Calculated properties

As measured, SrZnO2 (Pnma) has a volume of 13.90 Å³/atom (diffraction). Within r2SCAN, strontium zinc oxide (SrZnO2) (space group P3121, #152) is found to have a volume of 15.2 Å³ per atom. Within PBEsol+SOC, SbRh3 (space group Pm-3m) (+2.4% biaxial strain in the (001) plane) is found to have a volume of 15.2 Å³ per atom. Within SG4, ordered CdSn0.5Si0.5P2 (space group I-42m, #121) is found to have a volume of 22.7 Å³ per atom. NbLuMg2O6 (space group R3, #146) was studied in r2SCAN, where its volume equals 11.4 Å³ per atom.